Calculations on rhombohedral Na3 S1 Se3 V1 in R3m with DFT-HSE06 yield a theoretical minimum direct energy gap of 2.822 eV, a Voigt–Reuss–Hill shear modulus of 3.37 GPa, a Young's modulus E in the Hill approximation of 8.94 GPa, a second-order elastic constant C11 of 12.25 GPa, a second-order elastic constant C12 of 4.88 GPa and a second-order elastic constant C13 of 7.85 GPa.
With DFT-HSE06, we obtain for CsCl-type SrTe (under 2 GPa pressure) a theoretical minimum direct energy gap of 0.982 eV, a harmonic mean of the directional hole effective masses of 0.254 mₑ and a median photon energy hν for optical transitions of 5.323 eV. Experiment gives SrTe (Fm-3m) at ambient pressure a smallest direct gap of 3.6 eV (optical spectroscopy).
Calculations on trigonal Co8 Mo1 Ti2 W1 in P3m1 (under 3 GPa pressure) with MACE-MPA-0 (machine-learned potential) yield a mean atomic volume of 12.1 Å^3/atom.
With TPSS, we obtain for hexagonal ordered Ta0.5Nb0.5Ir3 in P-6m2 ((0001)-plane biaxial strain: +1.5%) a theoretical band gap Eg of 0.00 eV.